{"compound": "Li2TiCl6", "space_group": "C2/m, no. 12", "method": "vdW-DF-cx", "E_form [eV atom⁻¹]": -1.81}
{"compound": "GaSb containing 10^18.5 Ge atoms/cm³, grown at 700 °C and anion richness 0 (0 = anion-poor, 1 = anion-rich)", "method": "VASP (PBEsol)", "log10 p (cm^-3)": 19.74, "acceptor level EA [eV]": 0.0103, "dopant chemical potential relative to saturation [eV]": -0.805}
{"compound": "3C-Al3InN4 (20 µm thick, doping 2e15 cm⁻³)", "method": "VASP (mBJ)", "voltage at breakdown [V]": 5150, "critical electric field strength Ecr [MV/cm]": 2.97, "base-10 logarithm of the tunnel current density at breakdown [A/cm²]": -13.5, "field at which the electron impact ionization coefficient reaches 10⁴ cm⁻¹ [MV/cm]": 3.47, "electron drift velocity vn at electrical breakdown [10⁷ cm/s]": 0.959}
{"compound": "CoAl3O6", "space_group": "R-3, no. 148", "method": "DFT-HSE06", "calculated minimum direct band gap [eV]": 4.85}
{"compound": "4H-SiC:Al,N ([Al] = 10^20.5 cm⁻³, [N] = 10^19 cm⁻³, growth temperature 2200 °C, anion share 0.7)", "method": "VASP (PBEsol with hybrid band edges)", "remark": "in holes, at the solubility limit", "common logarithm of the doping limit per cubic centimetre": 17.46}
{"compound": "CuAlTe2(001) surface", "space_group": "P-4m2, no. 115", "method": "HSE06, with the vacuum from r²SCAN+rVV10", "IP_HSE06 [eV]": 4.96, "HSE06 electron affinity [eV]": 3.30}
{"compound": "Ac3Th6C7(0001) surface", "space_group": "P-3m1, no. 164", "method": "r²SCAN+rVV10", "γ_surf [J m-2]": 0.61}
{"compound": "Ca3Sb2", "space_group": "Pnma, no. 62", "method": "r²SCAN+rVV10", "mean atomic volume [A^3/atom]": 32.1}
{"compound": "Mn3Al5", "space_group": "I4/mmm, no. 139", "method": "DFT-r2SCAN", "maximum local magnetic moment [μ_B]": 3.16, "net magnetization [T]": 0.29, "absolute value of the spin polarization at EF [%]": 24, "energetic preference for ferromagnetism over the lowest-lying alternative ordering [meV per magnetic atom]": -41}
{"compound": "LaTaO2F4", "space_group": "I4/m, no. 87", "method": "DFT-HSE06", "calculated bandgap [eV]": 4.99}
{"compound": "CuXeI", "space_group": "P4/nmm, no. 129", "method": "r²SCAN+D4", "net magnetization [μB/atom]": 0.00}
{"compound": "NOF", "space_group": "R-3m, no. 166", "method": "r²SCAN+D4", "net magnetization [μB/atom]": 0.00}
{"compound": "Zr3SnB", "space_group": "Pm-3m, no. 221", "method": "r²SCAN+rVV10", "mass per unit volume [g cm⁻³]": 6.76, "energy relative to competing phases [meV per atom]": 118, "cohesion energy [eV atom⁻¹]": 6.11, "D(EF) [per eV per atom]": 0.49}
{"compound": "CsYZn2Se4", "space_group": "P-3m1", "system": "no spin", "method": "r²SCAN+rVV10", "mass per unit volume [g cm⁻³]": 5.11, "cohesion energy [eV atom⁻¹]": 3.78}
{"compound": "cubic CsLiMoO4", "experiment": "optical gap = 4.2 eV (single crystal, optical absorption edge)", "method": "DD-r²SCANH with spin-orbit coupling", "calculated bandgap [eV]": 8.38}
{"compound": "RhSn(211) surface", "space_group": "Pm-3m, no. 221", "method": "r²SCAN+rVV10", "γ_surf [J m-2]": 0.92}
{"compound": "LaCu(110) surface", "space_group": "Pm-3m, no. 221", "method": "DFT-PBE", "γ_surf [J m-2]": 0.74}
{"compound": "LiBa2P", "space_group": "P63/mmc, no. 194", "method": "BEEF-vdW", "E_form [eV atom⁻¹]": -0.67}
{"compound": "ZnTe doped to 10^20.15 cm⁻³ with antimony, grown at 1000 °C in 10^−1 bar of hydrogen with the anion chemical potential a fraction 0.2 of the way from the anion-poor to the anion-rich limit, and subsequently annealed at 450 °C", "method": "VASP (PBEsol)", "log10 p (cm^-3)": 20.15, "log₁₀ of the solute saturation concentration in cm⁻³": 19.87, "dopant chemical potential relative to saturation [eV]": 0.158}
{"compound": "Ni3N", "space_group": "P6322", "system": "(11-21) surface", "method": "RPBE", "carbon adsorption energy calculated with the RPBE functional [eV]": 1.52, "CH3 adsorption energy (RPBE) [eV]": 0.36}
{"compound": "O3-NaScO2", "method": "evGW0 from r²SCAN", "evGW0 direct band gap [eV]": 7.90}
{"compound": "BaNiAs", "space_group": "P213", "method": "DFT-PBEsol", "mean atomic volume [A^3/atom]": 22.4}
{"compound": "ZrNiSi(101) surface", "space_group": "Pnma, no. 62", "system": "spin-restricted", "method": "DFT-r2SCAN", "γ_surf [J m-2]": 2.08}
{"compound": "Si: silicon with 2 B added and 3 Si removed, in charge state −1, structure 00a8cc", "method": "Our DFT code (PBEsol)", "ΔE vs. initial structure [eV]": -0.45}
{"compound": "ScMgHf", "space_group": "P-3m1", "method": "DFT-r2SCAN", "net magnetization [μB/atom]": 0.00}
{"compound": "Li4BaNi(101) surface", "space_group": "P4/nbm, no. 125", "system": "spin-restricted", "method": "DFT-r2SCAN", "γ_surf [J m-2]": 0.27}
{"compound": "strontium in a 600 nm film of Ga19In17N36 with a doping density of 1×10^17 cm^-3", "method": "drift-diffusion with HSE06 capture coefficients and PBE+U band edges corrected to HSE06", "open-circuit photovoltage [V]": 1.18}
{"compound": "GaAs, doped with 10^17.55 cm⁻³ Mg, grown at 700 °C with anion share 0.5", "method": "VASP (PBEsol with hybrid band edges)", "log10 p (cm^-3)": 17.51, "acceptor level EA [eV]": 0.0203, "log10 of the compensating charge concentration in cm⁻³": 13.39, "dopant chemical potential relative to saturation [eV]": -0.296}
{"compound": "Pt2Zn(001) surface", "space_group": "I4/mmm, no. 139", "method": "DFT-PBE", "γ_surf [J m-2]": 1.61}
{"compound": "B2 RuSi", "experiment": "density = 8.5 g/cm³ (β, B2)", "method": "DFT-r2SCAN", "mass per unit volume [g cm⁻³]": 8.67, "energy relative to competing phases [meV per atom]": 10, "cohesion energy [eV atom⁻¹]": 6.13, "D(EF) [per eV per atom]": 0.12}
{"compound": "GaSbO4", "space_group": "P21/c, no. 14", "method": "r²SCAN+rVV10", "mean atomic volume [A^3/atom]": 10.7}
{"compound": "Ba2CaScSi2(001) surface", "space_group": "P-4m2, no. 115", "method": "DFT-PBE", "γ_surf [J m-2]": 0.33}